Simulation summary

## Ti2V3C4 (C2/m), W substituting for V (5-fold site), 1 in 9
PBEsol results
ΔE_sub: 0.81 eV

## Cd3ZnS2Te2 (11-20) surface (P3m1, trigonal), film 10.7 angstroms in thickness
PBEsol+D3(BJ) results
remark: doubtful: it includes the strain energy of another functional's geometry
γ_surf: 0.53 J m-2

## CaCo2Si2 (100) surface (I4/mmm, tetragonal), film 7.7 angstroms in thickness
HSE06 results
remark: doubtful: it includes the strain energy of another functional's geometry
γ_surf: 2.04 J m-2

## PdTl2 (I4/mcm, tetragonal)
SG4 results
DOS near E_F (about ±0.2 eV): 0.423 states/eV per atom

## HfZrIr4Zn2 (P4/mmm), Sc substituting for Zr, 1 in 4
HSE12s results
remark: doubtful
DOS near E_F (about ±0.4 eV): 0.126 states/eV per atom

## TiPt (001) surface (Pnma, orthorhombic), film 5.4 angstroms in thickness
TM results
work function Φ: 4.20 eV

## Pd2AuZn (P4/mmm)
SevenNet-l3i5 (machine-learned potential) results
polycrystalline shear modulus in the Voigt-Reuss-Hill approximation: 41.83 GPa
Hill Young's modulus E_H: 114.7 GPa
elastic constant C11: 184.6 GPa
elastic constant C12: 116.4 GPa
elastic constant C13: 137.1 GPa
elastic constant C33: 182.2 GPa

## silver metaborate (001) surface (C2/c, monoclinic), film 5.7 angstroms in thickness
HSE12 results
calculated E_g (direct): 4.483 eV

## HfTa2Mn3, slab cut parallel to the (110) plane, roughly 9 Å in thickness, outermost Mn sites occupied by Co
r2SCAN results
DOS near E_F (about ±0.2 eV): 0.472 states/eV per atom

## Ge7C (P-43m, cubic), neutral C vacancy defect (v_C), supercell size: 32 atoms
r2SCAN results
DOS near E_F (about ±0.4 eV): 0.299 states/eV per atom

## ZrTiGe (I4/mmm)
PBEsol results
bulk elastic modulus: 137 GPa

## ScTiCu4Al2 (P4/mmm, tetragonal), neutral antisite Sc on the Cu sublattice (Sc_Cu), supercell size: 32 atoms
PBEsol results
DOS near E_F (about ±0.4 eV): 0.445 states/eV per atom

## LiLa2FeO6 (R-3), neutral O interstitial, 40-atom cell
PBEsol results
remark: not the ground state
net spin magnetisation per cell: 12 μB
maximum atom-resolved spin moment: 2.215 μB

## Cs2WOBr5 (I4mm, tetragonal)
r2SCAN results
unit-cell parameter a: 7.495 Å
unit-cell edge length c: 10.96 Å
D_calc: 4.665 g/cm^3
avg. NN distance r_NN: 2.654 Å
mean nearest-neighbour distance of Br: 2.591 Å

## niobium trisulphide-I (P-1, triclinic), Ta-on-Nb substitution (Ta_Nb) (site 1 of 2), 1 in every 8 substituted
GW (G₀W₀@r2SCAN) results
calculated largest energy gap near the Fermi level: 0.978 eV
calculated HOMO-LUMO gap: 0.978 eV
lab value: undoped NbS3 (P-1): band gap = 1.0 eV (photoconduction edge)

## Y2Pd4GaSn3 (C222, orthorhombic), Pt-on-Pd substitution (Pt_Pd) (site 2 of 3), 1 in every 12 substituted
HSE06 results
DOS near E_F (about ±0.4 eV): 0.407 states/eV per atom

## Ca4GeTe4Se (I4)
r2SCAN results
atomic volume: 30.9 Å3/atom

## Ti2Sn (001) surface (Cmcm, orthorhombic), film 8.9 angstroms in thickness
HSE06 results
DOS near E_F (about ±0.2 eV): 0.800 states/eV per atom

## CdCuSi2P4 (I-4)
PBEsol results
DOS near E_F (about ±0.4 eV): 0.448 states/eV per atom
polycrystalline shear modulus in the Voigt-Reuss-Hill approximation: 27.62 GPa
Hill Young's modulus E_H: 75.28 GPa
Γ-point frequency of the computational cell's topmost phonon branch: 465.7 cm^-1
enthalpy of mixing ΔH_mix from the I-42d end members CuSiP2 and CdSiP2: 32.17 meV per atom
Poisson's ratio (Voigt–Reuss–Hill average): 0.363

## φ-AgIn2, Au-on-Ag substitution (Au_Ag), 1 in every 8 substituted
r2SCAN results
DOS near E_F (about ±0.4 eV): 0.367 states/eV per atom

## HfZrNi2Ge4 (P4mm, tetragonal), W-on-Zr substitution (W_Zr), 1 in every 4 substituted
optB88-vdW results
DOS near E_F (about ±0.4 eV): 0.621 states/eV per atom

## TaRu5Si4, slab cut parallel to the (101) plane, ~9 Å thick, indexed on the ordered crystal's axes, outermost Ru replaced by Ir
PBEsol results
work function Φ: 4.85 eV

## Y3Rh2NiIn3 (10-10) surface (P-62m, hexagonal), film 12.8 angstroms in thickness
LDA results
DOS near E_F (about ±0.2 eV): 0.676 states/eV per atom

## Ta2CSeTe (P3m1, trigonal), 2D sheet, 1 layer thick
LDA results
DOS near E_F (about ±0.2 eV): 0.192 states/eV per atom

## Mn4Cr3Ru (Pmmm, orthorhombic)
PBEsol results
remark: doubtful
net magnetization: 0.25 μB/atom

## PdF3 (P321), (10-10) surface, 6.3 Å film
HSE06 results
electron affinity (EA): 8.28 eV

## CaIr2B2 (Fddd)
HSE06 results
DOS near E_F (about ±0.2 eV): 0.107 states/eV per atom

## KNaPdS2 (Cmc21)
HSE06 results
E_f: -1.01 eV per atom

## Mn3Cu4Ge2 (10-10) surface (P-62m, hexagonal), film 12.0 angstroms in thickness
r2SCAN results
net magnetization: 1.27 μB/atom

## double perovskite dicesium sodium yttrium hexachloride, S-on-Cl substitution (S_Cl), 1 in every 24 substituted
vdW-DF2 results
net spin magnetisation per cell: 1 μB
maximum atom-resolved spin moment: 0.877 μB

## Ag4TiTe4 (I-42m, tetragonal), Bi-on-Ti substitution (Bi_Ti), 1 in every 4 substituted
PET-MAD-S 1.6 (machine-learned potential) results
ΔE_sub: 3.08 eV

## CsGaBiH (P3m1, trigonal), neutral interstitial H (H_i), 36-atom cell, chemical potentials of the pure elements
PBEsol results
remark: doubtful
formation enthalpy: 0.62 eV